{"compound": "Br6 Cs2 Sb1", "space_group": "R3̄m", "method": "r2SCAN", "total magnetic moment per atom [Bohr magnetons per atom]": 0.00}
{"compound": "cubic CsSrCl₃", "method": "r2SCAN", "bulk modulus [GPa]": 23}
{"compound": "Ba1 Cd1 Se4 Si1", "space_group": "Ama2", "method": "r2SCAN+rVV10", "total magnetic moment per atom [Bohr magnetons per atom]": 0.00}
{"compound": "Ni2 Sb2 Sc1 V1", "space_group": "I4̄2d", "method": "r2SCAN", "largest atomic magnetic moment [Bohr magnetons]": 1.99, "Js [T]": 0.22, "Fermi-level spin polarization magnitude [%]": 100, "energy change from FM to the most stable non-FM ordering [meV per magnetic atom]": 37.2}
{"compound": "Cl5 Cs3 Fe1", "space_group": "P2₁/m", "method": "r2SCAN+U+rVV10", "ΔHf [eV/atom]": -1.95}
{"compound": "tetragonal CsN₃", "method": "HSE06", "Heyd–Scuseria–Ernzerhof (HSE06) bulk modulus B [GPa]": 15, "G_HSE06 [GPa]": 7, "elastic modulus E at the HSE06 level [GPa]": 18, "expt.": "bulk modulus 18 GPa"}
{"compound": "H2 La2 O2 Pd1", "space_group": "I4/mmm", "method": "r2SCAN", "average volume per atom [Å³/atom]": 16.0}
{"compound": "Br7 Ca2 Rb3", "space_group": "I4/mmm", "method": "r2SCAN+rVV10", "ΔHf [eV/atom]": -2.15}
{"compound": "Li2 O2 Zn1", "space_group": "I4̄2d", "method": "r2SCANh", "calculated lowest direct bandgap [eV]": 3.75, "calculated density [g/cm³]": 3.63}
{"compound": "Pd1 S6 Ta2", "space_group": "C2/m", "method": "rev-vdW-DF2", "calculated bandgap [eV]": 0.00, "expt.": "Pd1 S6 Ta2 (C2/m): band gap 0.82 eV (nanostructure, 3 layers)"}
{"compound": "Ag1 Ca1 F5", "space_group": "C2/c", "system": "NM calculation", "method": "r2SCAN", "ΔHf [eV/atom]": -2.47}
{"compound": "F6 Hg1 V1", "space_group": "P1̄", "method": "r2SCAN+rVV10", "average volume per atom [Å³/atom]": 13.3}
{"compound": "Bi1 In2 O6 Rb1", "space_group": "R3̄", "method": "r2SCAN", "average volume per atom [Å³/atom]": 18.9}
{"compound": "Fe2 Mn3 Se6", "space_group": "P3̄m1", "method": "r2SCAN", "average volume per atom [Å³/atom]": 22.1}
{"compound": "ZnBe2N2", "space_group": "P42/nmc", "method": "r2SCANh", "total magnetic moment per atom [Bohr magnetons per atom]": 0.00}
{"compound": "NaLiMnO2", "space_group": "P3m1", "method": "r2SCAN", "ΔHf [eV/atom]": -1.80}